DFT results

Within optB88-vdW, WMoS2Te2 (P-6m2) (remark: without LO-TO splitting) is found to have an ω_max(Γ) of 410 cm^-1.
Within PBEsol, SiGe (P3m1) (+1.5% biaxial strain in the (0001) plane, other dimensions held) (remark: without LO-TO splitting) is found to have an ω_max(Γ) of 459 cm^-1. In the lab, Si0.5Ge0.5 (diamond-type random alloy, Fd-3m) shows a highest zone-centre phonon of 490 cm⁻¹ (film, 300 K, Raman scattering).
Within PBE+D3(BJ), InGaSSe (P-3m1) (+3.6% biaxial strain in the (0001) plane) (remark: without LO-TO splitting) is found to have an ω_max(Γ) of 279 cm^-1.
Cd2SSe (P63mc) was studied in PBE (remark: without LO-TO splitting), where its ω_max(Γ) equals 276 cm^-1.
LiRh2As (Fm-3m) (at 3 GPa) was studied in PBEsol (remark: without LO-TO splitting), where its ω_max(Γ) equals 451 cm^-1.
WO3 (Cmcm) (-3% axial strain in the [100] direction) was studied in revPBE (remark: without LO-TO splitting), where its ω_max(Γ) equals 974 cm^-1.
rhombohedral BaTiO3 (R3m) (ε_biax = +3% in the (0001) plane) was studied in PBEsol (remark: without LO-TO splitting), where its ω_max(Γ) equals 516 cm^-1. As measured, unstrained BaTiO3 (R3m) has a highest zone-centre phonon of 522 cm⁻¹ (single crystal, Raman scattering).
rock-salt TiN (Fm-3m) (-2% uniaxial strain along [001]) was studied in PBE+D3(BJ)-ATM (remark: without LO-TO splitting), where its ω_max(Γ) equals 594 cm^-1.
Within PBE+D3(BJ)-ATM, hexagonal Y2O3 (P-3m1) (remark: without LO-TO splitting) is found to have an ω_max(Γ) of 495 cm^-1. Experimentally, Y2O3 (Ia-3) has a highest zone-centre phonon of 592 cm⁻¹ (powder, Raman).
BiSbSe3 (R3m) (ε_biax = +1% in the (0001) plane) was studied in PET-OMAD-S+D3(BJ) (machine-learned potential) (remark: without LO-TO splitting), where its ω_max(Γ) equals 195 cm^-1.
Within r2SCAN, ThSb2 (P4/nmm) (ε_biax = +0.75% in the (110) plane) (remark: without LO-TO splitting) is found to have an ω_max(Γ) of 140 cm^-1.
Lu3GaN4 (Pm-3m) was studied in MACE-MPA-0 (machine-learned potential) (remark: without LO-TO splitting), where its ω_max(Γ) equals 489 cm^-1.
cubic K2SnBr6 (-1.5% biaxial strain in (110), no Poisson relaxation) was studied in PBE (remark: without LO-TO splitting), where its ω_max(Γ) equals 206 cm^-1.
Within PBEsol, Rb2Te (Fm-3m) (on the lattice of Rb2Se) (remark: without LO-TO splitting) is found to have an ω_max(Γ) of 115 cm^-1.
Al3B5C (Amm2) was studied in SevenNet-0 (machine-learned potential) (remark: without LO-TO splitting), where its ω_max(Γ) equals 1044 cm^-1.
Within PBEsol, TaMo (Pm-3m) (+1.8% shear strain between [001] and [110]) (remark: without LO-TO splitting) is found to have an ω_max(Γ) of 232 cm^-1.